B19 TiAu [Pmma], -3% biaxial strain in the (100) plane, other dimensions held
functional: EAM (force field)
remark: without LO-TO splitting
maximum zone-center phonon frequency (no LO-TO splitting): 239 cm-1

rhombohedral BaO3Ti [R3m], external pressure of 15 GPa
functional: DFT-r2SCAN
remark: doubtful: two programs disagree under PBEsol; without LO-TO splitting
maximum zone-center phonon frequency (no LO-TO splitting): 529 cm-1
experiment: BaO3Ti (R3m) at ambient pressure: highest zone-centre phonon = 522 cm⁻¹ (single crystal, Raman scattering)

SrAgLiSi2 [I-4m2]
functional: DFT-PBEsol
remark: without LO-TO splitting
maximum zone-center phonon frequency (no LO-TO splitting): 407 cm-1

Al3AsSb2 [P3m1], -1.6% biaxial strain in the (0001) plane
functional: DFT-r2SCAN
remark: without LO-TO splitting
maximum zone-center phonon frequency (no LO-TO splitting): 366 cm-1

monoclinic Al5AsGaP5 [Cm], biaxially strained by -2% in the (001) plane
functional: DFT-r2SCAN
remark: without LO-TO splitting
maximum zone-center phonon frequency (no LO-TO splitting): 460 cm-1

NaLiTeO4 [I-4], +2.4% uniaxial strain along [110]
functional: DFT-r2SCAN
remark: without LO-TO splitting
maximum zone-center phonon frequency (no LO-TO splitting): 795 cm-1

V3Zn [P4/mmm]
functional: BEEF-vdW
remark: without LO-TO splitting
maximum zone-center phonon frequency (no LO-TO splitting): 301 cm-1

monoclinic Cl6MgZn2 [C2/m]
functional: HSE06+D3(BJ)
remark: without LO-TO splitting
maximum zone-center phonon frequency (no LO-TO splitting): 341 cm-1

tetragonal HI2Rb [I4/mcm], in the CsHI2 lattice
functional: sX-LDA
remark: without LO-TO splitting
maximum zone-center phonon frequency (no LO-TO splitting): 690 cm-1

tetragonal AlCuGaNi [P4mm]
functional: DFT-PBEsol
remark: without LO-TO splitting
maximum zone-center phonon frequency (no LO-TO splitting): 317 cm-1

CsKAuP [P21/m], at 2 GPa
functional: DFT-PBEsol
remark: without LO-TO splitting
maximum zone-center phonon frequency (no LO-TO splitting): 327 cm-1

LaNiO3 [Imma]
functional: DFT-r2SCAN
remark: without LO-TO splitting
maximum zone-center phonon frequency (no LO-TO splitting): 606 cm-1

LiZn2GaPb [I-4m2]
functional: PET-MAD-S 1.6 (machine-learned potential)
remark: without LO-TO splitting
maximum zone-center phonon frequency (no LO-TO splitting): 245 cm-1

rhombohedral ClCsHRb [R3m]
functional: PET-OMat-S (machine-learned potential)
remark: without LO-TO splitting
maximum zone-center phonon frequency (no LO-TO splitting): 517 cm-1

CaAuP [P63/mmc]
functional: DFT-r2SCAN
remark: without LO-TO splitting
maximum zone-center phonon frequency (no LO-TO splitting): 234 cm-1

monoclinic AsAu2Cs3PRb [Pm]
functional: PET-MAD-S 1.6 (machine-learned potential)
remark: without LO-TO splitting
maximum zone-center phonon frequency (no LO-TO splitting): 282 cm-1